Simulation summary

When NbCo2Ga (Fm-3m) is measured, the volume is 13.17 Å³/atom (diffraction).
Q: What does DFT-r2SCAN give for NbCo2Ga (space group I4/mmm)?
A: The V/N is 13.0 Å³/atom.

Q: What does DFT-PBEsol give for Pt2Ge (space group I4/mmm, no. 139)?
A: The V/N is 16.4 Å³/atom.

Task: estimate the N12 result for RuAl2 (space group I4/mmm, no. 139).
Answer: V/N 13.7 Å³/atom

Q: What does PET-OMAD-S (machine-learned potential) give for W3Ga (space group Pm-3n, no. 223)?
A: The V/N is 15.2 Å³/atom.

Task: estimate the DFT (LDA) result for CsCu2BiCl6 (space group R-3, no. 148).
Answer: V/N 30.5 Å³/atom

Task: estimate the DFT-HSE06 result for Sr2AlVO6 (space group Fm-3m, no. 225).
Answer: V/N 10.8 Å³/atom

Task: estimate the r2SCAN+SOC result for BaCdSn (space group P6_3/mmc, no. 194).
Answer: V/N 34.4 Å³/atom

Task: estimate the DFT-r2SCAN result for Ni2PdS4 (space group Cmmm).
Answer: V/N 15.6 Å³/atom

Task: estimate the OFR2 result for Al6PAs5 (space group C222, no. 21) (-0.75% isotropic strain within the (001) plane).
Answer: V/N 22.1 Å³/atom

Q: What does DFT-PBEsol give for Hg3In3As2PSe3 (space group Cm, no. 8) (+4.5% isotropic strain within the (010) plane)?
A: The V/N is 29.5 Å³/atom.

Task: estimate the SOGGA result for Cu2GeS3 (space group P31m).
Answer: V/N 17.9 Å³/atom

In experiments on Rh2Sb (Pnma), the volume is 15.89 Å³/atom (diffraction).
Q: What does LAK give for Rh2Sb (space group Fm-3m, no. 225)?
A: The V/N is 18.9 Å³/atom.